Calculations on RbNaIn₂Br₄ (P2/m) (on the lattice of KNaIn2Br4) with DFT-PBEsol (remark: without LO-TO splitting) yield a highest Γ-point phonon frequency of 126 cm^-1.

With hybrid DFT (HSE06), we obtain for rhombohedral perovskite BiAlO₃ a calculated minimum direct band gap of 4.106 eV.

Calculations on Ba₂CuO₃ (Immm) (+1% uniaxial strain along [001]) with HSE03 yield a mean atomic volume of 17.1 Å^3/atom.

Calculations on Gd3Ag2Al (P4/mmm) with hybrid DFT (HSE06) yield a density of electronic states g(E) within roughly 0.4 eV on either side of the Fermi level of 0.609 states/eV per atom, a spin polarization around the Fermi energy of 21.35 % and a max. atomic spin moment ms of 7.282 μB.

With evGW@r2SCAN, we obtain for CsKRb₂Li₄Te₄ (I4mm) a calculated energy band gap of 4.27 eV.

Calculations on NaOsF6 (R-3m) with vdW-DF-C09 yield a mean atomic volume of 13.3 Å^3/atom.

With DFT (r2SCAN), we obtain for CaNi₂As₂ (I4/mmm) a crystal density of 6.248 g/cc, a ⟨dNN⟩ of 2.503 Å, a lattice parameter a of 4.053 Å, a unit-cell parameter c of 9.941 Å and an average distance from the Ni site to its 4 nearest neighbors of 2.341 Å. In the lab, it shows a = 4.053, c = 9.9 Å.

With GFN1-xTB (tight binding), we obtain for In₃Al₂P₃As₂ (R3m) (at 1.5 GPa) a mean atomic volume of 23.9 Å^3/atom.

With MS-B86bl, we obtain for Ge₆SiC (R3m) (+0.5% uniaxial strain along [0001]) a calculated energy band gap of 0.00 eV.

Calculations on InAl₃As₂P₂ (P3m1) with DFT-PBEsol yield a mean atomic volume of 22.8 Å^3/atom.

Calculations on Sn₅C₃ (I4̄2m) with DFT-PBEsol (remark: without LO-TO splitting) yield a highest Γ-point phonon frequency of 542 cm^-1.

With DFT (r2SCAN), we obtain for Cu3In (Pm-3m) a density of electronic states g(E) within roughly 0.2 eV on either side of the Fermi level of 0.281 states/eV per atom, an average electron speed at the Fermi level of 11.75 10⁵ m/s, an intraband plasma frequency ωp (isotropic average) of 8.951 eV and a directionally averaged resistivity–mean free path product of 7.689 10⁻¹⁶ Ω m².

With GFN1-xTB (tight binding), we obtain for AlB₃N₃P (Cm) a conduction-band effective mass of 1.06 m_e.

With DFT-PBEsol, we obtain for KAgB₂O₄ (Cm) a Hill shear modulus of 14.96 GPa, a Young's modulus (Voigt–Reuss–Hill average) of 39.90 GPa, a Γ-point frequency of the computational cell's topmost phonon branch of 1261 cm^-1, a polycrystalline Poisson's ratio ν (Hill average) of 0.334, an isotropic aggregate VP of 4.334 km/s and a transverse wave speed cT in a polycrystalline solid of 2.164 km/s.

With DFT-PBEsol, we obtain for K₂AuH₅ (I4mm) an εs of 6.4.

With DFT (r2SCAN), we obtain for HgZn₃S₃Se (P3m1) a hole effective mass (harmonic mean over directions) of 0.412 m_e.

Calculations on Ba2AgAu4Bi3 (P-4m2) with DFT (r2SCAN) yield a lowest q = 0 optical phonon frequency ν_opt (minus sign if imaginary) of -31.63 cm^-1.

With DFT (LDA), we obtain for GeSi₃ (I4̄2d) (+3% uniaxial strain along [100], other dimensions held) a calculated minimum direct band gap of 0.411 eV.

With DFT (r2SCAN), we obtain for TiTaZnC (R3m) a product of resistivity and electron mean free path in the ab plane of 11.43 10⁻¹⁶ Ω m² and a c-axis resistivity–mean free path product of 12.87 10⁻¹⁶ Ω m².

With DFT-PBEsol, we obtain for VNi (P4/mmm) (remark: without LO-TO splitting) a highest Γ-point phonon frequency of 283 cm^-1.

Calculations on FeCo₄Pd (P3m1) (on the lattice of FeCo4Ni) with TASK yield a net magnetization of 1.74 Bohr magnetons per atom.

Calculations on Sc₄Ag₄Al₃Ga (Imm2) with DFT (r2SCAN) yield a density of electronic states g(E) within roughly 0.4 eV on either side of the Fermi level of 0.623 states/eV per atom and a Γ-point frequency of the computational cell's topmost phonon branch of 307.8 cm^-1.

With vdW-DF3-opt1, we obtain for Ir₄Sn₃Pb₅ (P4̄3m) an enthalpy of formation of 0.01 eV atom⁻¹.

Calculations on MoPt (Pmma) (-2.4% biaxial strain in the (010) plane, other dimensions held) with DFT-PBEsol yield a density of electronic states g(E) within roughly 0.2 eV on either side of the Fermi level of 0.732 states/eV per atom, an average electron speed at the Fermi level of 3.683 10⁵ m/s, a ΔE vs. the undeformed cell of 42.85 meV atom⁻¹ and a mean biaxial stress (tension positive) of -20.36 GPa.